Computed values

Crystal, Space group, System, measured, Theory, Remark, Highest phonon wavenumber at q = 0 (without LO–TO splitting) [cm-1]
Cd3SbI3, Pm-3m, -, -, PET-OMat-S (machine-learned potential), without LO-TO splitting, 92
AuTaF6, P42/mcm, -, -, DFT-HSE06, without LO-TO splitting, 695
Ta2MnPt9, P4/mmm, -, -, DFT-PBEsol, without LO-TO splitting, 203
carbon dioxide phase III, -, at 6 GPa, "CO2 (alpha-CO2 (cubic), Pa-3): highest zone-centre phonon 2344 cm⁻¹ (film, 65 K, infrared transmission spectroscopy)", rVV10, without LO-TO splitting, 2320
CdHgSSe, P3m1, -, -, MACE-MPA-0 (machine-learned potential), without LO-TO splitting, 223
Mg4RuCu3, P4/mmm, -, -, PET-OMat-S (machine-learned potential), without LO-TO splitting, 286
HfCdGa2, P4/mmm, -, -, DFT-PBEsol, without LO-TO splitting, 197
BaSrZnLaTe4, P2/m, -, -, PET-OMat-S (machine-learned potential), without LO-TO splitting, 136
ordered Ti0.8Zr0.2Fe, P4/mmm, -, -, MACE-MPA-0 (machine-learned potential), without LO-TO splitting, 339
In2BiAs, P-4m2, -, -, PBEsol+D3, without LO-TO splitting, 199
Co2AgCu, P4mm, -, -, DFT-PBEsol, without LO-TO splitting, 284
CsCaP, P4/nmm, -, -, MACE-MPA-0 (machine-learned potential), without LO-TO splitting, 230
Ni2Au2In3Sn, Pmm2, -, -, PET-OMat-S (machine-learned potential), without LO-TO splitting, 197
La5P4S, Immm, -, -, PET-OMat-S (machine-learned potential), without LO-TO splitting, 258
Ca2Ag3Ga, R-3m, -, -, DFT-HSE06, without LO-TO splitting, 191
NbHf2Te3SSe2, Cm, -, -, rVV10, without LO-TO splitting, 297
GaPbIO6, P312, -, -, DFT-PBEsol, without LO-TO splitting, 666
CaLiSeF, P4/nmm, -, -, WC, without LO-TO splitting, 454
ordered Hf0.5Zr0.5Mg2, Immm, -, -, MACE-MPA-0 (machine-learned potential), without LO-TO splitting, 274
C20H10N2, P-1, at 4.5 GPa, -, PET-OMAD-S+D3(BJ) (machine-learned potential), without LO-TO splitting, 3154
La2Ni2O7, Fd-3m, -, -, DFT-PBEsol, without LO-TO splitting, 576
ordered Ta0.5Nb0.5Mo, Pmmm, (010) plane strained biaxially by -2%, -, MACE-MPA-0 (machine-learned potential), without LO-TO splitting, 244
Sr3Hg2P4, C2/m, -, -, DFT (LDA), without LO-TO splitting, 405
La2PdNiBi2, P-6m2, -, -, DFT-HSE06, without LO-TO splitting, 176
Cs2RbLaF6, Fm-3m, -, -, SOGGA, without LO-TO splitting, 468
Sc2S2Te, I4/mmm, -, -, SevenNet-l3i5 (machine-learned potential), without LO-TO splitting, 344
CoPd4Ni2Cu, P4mm, -, -, PET-OMat-S (machine-learned potential), without LO-TO splitting, 233
InGa3Al4As8, R3m, -, -, MACE-MPA-0+D3(BJ) (machine-learned potential), without LO-TO splitting, 358
TaCo4Ge5, P4/mmm, -, -, PET-OMat-S (machine-learned potential), without LO-TO splitting, 224
YAuPb, P63/mmc, -, -, DFT-HSE06, without LO-TO splitting, 176
Pd6AuCu2Sn3, Pmmm, (010) plane strained biaxially by -0.75%, -, DFT-r2SCAN, without LO-TO splitting, 199
Pd3Al, P63/mmc, -, -, MACE-MPA-0 (machine-learned potential), without LO-TO splitting, 235